Simulation summary

According to PBE+D3(BJ)-ATM, Ag<sub>3</sub>NbSe<sub>4</sub> (P-43m, No. 215) has a static dielectric constant κ of 6.4. At the DFT (PBE) level, an ultrathin sheet of TaSnS<sub>4</sub> (remark: doubtful) shows a N(E) within ~0.2 eV of E<sub>F</sub> of 0.215 states/eV per atom. According to DFT (PBE), α-magnesium (at 4 GPa) has an atomic volume of 20.9 Å3/atom. Experiment gives Mg (P63/mmc) at ambient pressure a volume of 23.79 Å³/atom (diffraction). According to DFT (PBEsol), CuAgAl<sub>2</sub>Se<sub>4</sub> (I-4, No. 82) (-2% biaxial strain in the (001) plane) has a unit cell dimension a of 5.607 Å, a cell length c of 11.40 Å, a ρ of 5.014 g/cc, a mean nearest-neighbor separation of 2.420 Å, a shortest bond length from Cu to its first coordination sphere of 2.397 Å and a longest Cu–neighbour distance in the first coordination sphere of 2.397 Å. According to DFT (LDA), ScPb<sub>2</sub>NbO<sub>6</sub> (Pmm2, No. 25) has an atomic volume of 13.2 Å3/atom. According to DFT (PBEsol), Ba<sub>2</sub>LaNbO<sub>6</sub> (C2/m, No. 12) (remark: without LO-TO splitting) has a highest Γ-point phonon frequency of 754 cm-1. At the DFT (PBEsol) level, ordered W<sub>0.25</sub>Mo<sub>0.75</sub>Ru<sub>3</sub> (Pmm2, No. 25) (-1% uniaxial strain along [001]) shows a unit cell dimension a of 4.322 Å, a b of 5.459 Å, a cell length c of 9.320 Å, a ρ of 12.72 g/cc, a mean nearest-neighbor separation of 2.666 Å and a shortest bond length from W to its first coordination sphere of 2.673 Å. At the DFT (PBE) level, ordered CuZnAs<sub>0.25</sub>P<sub>0.75</sub> (P-43m, No. 215) (remark: without LO-TO splitting) shows a highest Γ-point phonon frequency of 286 cm-1.